Crystal & Space group & Case & Functional & Remark & Result & measured \\
\hline
GaB$_2$N$_2$P & P3m1 & at 15 GPa & DFT-LDA & - & orientationally averaged effective hole mass (harmonic average) 0.371 m₀ & - \\
MgZnSi$_2$N$_4$ & Pc & - & RPBE & - & calculated bandgap energy 3.57 eV & - \\
manganese chromite & F$\bar{4}$3m & +2% biaxial strain in the (001) plane, other dimensions held & r2SCAN meta-GGA & - & calculated bandgap energy 1.91 eV & unstrained MnCr2O4 (Fd-3m): band gap 2.5 eV (single crystal, 10 K, optical conductivity onset from reflectivity) \\
Hg$_2$Zn$_2$S$_3$Se & P3m1 & - & DFT (PBEsol) & - & bulk modulus 62 GPa & - \\
H & Cmmm & +0.75% shear strain between [010] and [100] & rev-vdW-DF2 & - & electron effective mass 0.84 m₀ & - \\
Mg$_2$ZnO$_3$ & Immm & - & DFT (PBEsol) & - & a-axis length 2.996 Å; b 4.229 Å; c-axis length 8.970 Å; mass per unit volume 4.733 g/cm^3; mean nearest-neighbour distance 2.103 Å; min. Zn–1NN distance 2.114 Å & - \\
InB5N6 & P-62m & at 2 GPa & r2SCAN+D3(BJ) & doubtful & orientationally averaged effective hole mass (harmonic average) 0.729 m₀ & - \\
SnAs$_2$Se$_4$ & - & isolated sheet, on the lattice of SnSc2Se4 & HSE06 hybrid DFT & doubtful & conduction band minimum below the vacuum level 4.59 eV & - \\
HfPdS$_4$ & P2/m & - & rVV10 & - & E$_{form}$ -0.93 eV atom⁻¹ & - \\
Co$_5$Cu$_3$ & Fmm2 & -1.5% biaxial strain in the (010) plane & DFT (PBEsol) & - & average volume per atom 10.5 Å^3/atom & - \\
GaAlN2 & P3m1 & +3% biaxial strain in the (0001) plane & DFT (PBEsol) & - & electron effective mass 0.22 m₀ & - \\
Ba$_2$Ag$_2$CSe & P$\bar{6}$m2 & - & PET-OMAD-S (machine-learned potential) & - & average volume per atom 24.3 Å^3/atom & - \\
Li3FeN2 & Ibam & +1% uniaxial strain along [010], other dimensions held & DFT (PBEsol) & - & magnetization M 0.13 Bohr magnetons per atom & - \\
Hf$_3$W$_3$Ga$_2$ & R32 & +1.5% biaxial strain in the (0001) plane & DFT (PBE) & - & D(E) averaged from about 0.2 eV below to about 0.2 eV above E$_F$ 0.998 states/eV per atom; elastic strain energy 5.182 meV/atom; avg. in-plane stress (+ = tension) 3.161 GPa & - \\
PdAu & R$\bar{3}$m & +2.25% biaxial strain in the (10-10) plane & EAM (force field) & - & average volume per atom 16.1 Å^3/atom & - \\
Rb5AgTe3 & P-62m & at 4 GPa & PBE+D3(BJ) & - & orientationally averaged effective hole mass (harmonic average) 0.899 m₀ & - \\
GaYN$_2$ & P3m1 & - & DFT (PBE) & doubtful & static dielectric constant ε$_0$ 15.1 & - \\
ScAlN$_2$ & P4/mmm & +1% biaxial strain in the (001) plane & DFT (PBE) & doubtful & mean electronic dielectric constant ε$_∞$ 9.079 & - \\
CsRbO & F$\bar{4}$3m & -1.5% biaxial strain in the (001) plane & GW (G₀W₀@PBEsol) & - & calculated smallest direct gap 3.368 eV & - \\
Sn$_3$SiC$_2$ & P3m1 & at 0.5 GPa & DFT (PBEsol) & - & D(E) averaged from about 0.2 eV below to about 0.2 eV above E$_F$ 0.295 states/eV per atom & - \\
Fe$_4$RhCo$_3$ & P4/mmm & - & MACE-MPA-0 (machine-learned potential) & - & second-order elastic constant C$_{44}$ 135.6 GPa & - \\
orthorhombic NiGe & Pnma & +0.8% uniaxial strain along [100] & DFT (PBEsol) & - & D(E) averaged from about 0.2 eV below to about 0.2 eV above E$_F$ 0.300 states/eV per atom; elastic strain energy 0.378 meV/atom; stress along the uniaxial loading direction (positive for tension) 1.229 GPa & - \\
T′-La$_2$PdO$_4$ & I4/mmm & - & r2SCAN meta-GGA & doubtful & D(E) averaged from about 0.4 eV below to about 0.4 eV above E$_F$ 0.186 states/eV per atom & - \\
zinc-blende cadmium sulfide & - & - & DFT (PBE) & doubtful & electron effective mass 0.12 m₀ & CdS (P63mc): electron mass 0.2 m_e (0 K) \\
HfZrS$_2$Se$_2$ & P$\bar{3}$m1 & - & r2SCAN+rVV10 & - & frequency of the lowest Γ-point optical mode (negative values denote imaginary frequencies) 25.30 cm⁻¹ & - \\
indium & P6$_3$/mmc & - & WC+SOC & - & D(E) averaged from about 0.2 eV below to about 0.2 eV above E$_F$ 0.412 states/eV per atom & - \\
tin dioxide & Fd$\bar{3}$m & - & DFT (PBEsol) & without LO-TO splitting & top zone-centre optical mode 946 cm⁻¹ & SnO2 (rutile, P42/mnm): highest zone-centre phonon 782 cm⁻¹ (single crystal, B2g) \\
CdZn$_4$S$_5$ & R3m & -2.4% biaxial strain in the (10-10) plane & DFT (PBEsol) & - & orientationally averaged effective hole mass (harmonic average) 0.514 m₀; elastic strain energy 9.766 meV/atom; avg. in-plane stress (+ = tension) -3.099 GPa & - \\
GeSnSSe$_3$ & - & isolated sheet & DFT (PBEsol) & doubtful & conduction band minimum below the vacuum level 5.46 eV & - \\
HfTa$_2$W$_2$C$_5$ & Imm2 & - & r2SCAN meta-GGA & - & average volume per atom 11.0 Å^3/atom & - \\
LuYO$_3$ & P3m1 & - & DFT (PBE) & - & E$_{form}$ -3.49 eV atom⁻¹ & - \\
WMoO$_6$ & P2$_1$/m & -3% uniaxial strain along [001] & rev-vdW-DF2 & - & a-axis length 3.847 Å; b 3.749 Å; c-axis length 13.78 Å; mass per unit volume 6.281 g/cm^3; mean nearest-neighbour distance 1.788 Å; min. Mo–1NN distance 1.684 Å & - \\